How well do first-principles methods describe MgCu2-type SrAl2 (Fd-3m)?

Lattice constant a: calculated: PBEsol 8.201 Å; r2SCAN 8.265 Å; PBE 8.289 Å | expt.: 8.325 Å